crystal; symmetry; measured; method; calculated bandgap energy [eV]
Ni6IrPt; P4/mmm; -; r²SCAN; 0.00
FeN (iron nitride); F-43m, No. 216; -; GW (G0W0 from HSE06); 1.42
SrPdTe (strontium palladium telluride); I4_1md, No. 109; -; r2SCAN+rVV10; 0.21
Pb2Sb2O7; Ima2; -; GW (G0W0 from r2SCAN); 3.67
Na2Ag2USe4 (sodium silver uranium selenide); C2/m, No. 12; -; r²SCAN; 0.52
Cu2V2O7; C2/m; Cu2V2O7 (C2/c): band gap 2.22 eV (powder, diffuse reflectance); HSE06; 3.43
Mn2RhPd intermetallic; Cmmm, No. 65; -; r²SCAN; 0.00
La2PtCu4Ge3 (lanthanum platinum copper germanide); P-4m2, No. 115; -; HSE06; 0.00